Computed values

Task: estimate the HSE06+D3(BJ) result for I (space group No. 139).
Answer: mean atomic volume 34.7 Å3/atom
Experiment gives I (Cmce) a volume of 41.15 Å³/atom (100 K, diffraction).

Q: What does HSE06 hybrid DFT give for epsilon-Ti2N (space group P42/mnm) (+2.4% biaxial strain in the (100) plane)?
A: The mean atomic volume is 12.4 Å3/atom.
When unstrained Ti2N (P42/mnm) is measured, the volume is 12.37 Å³/atom (diffraction).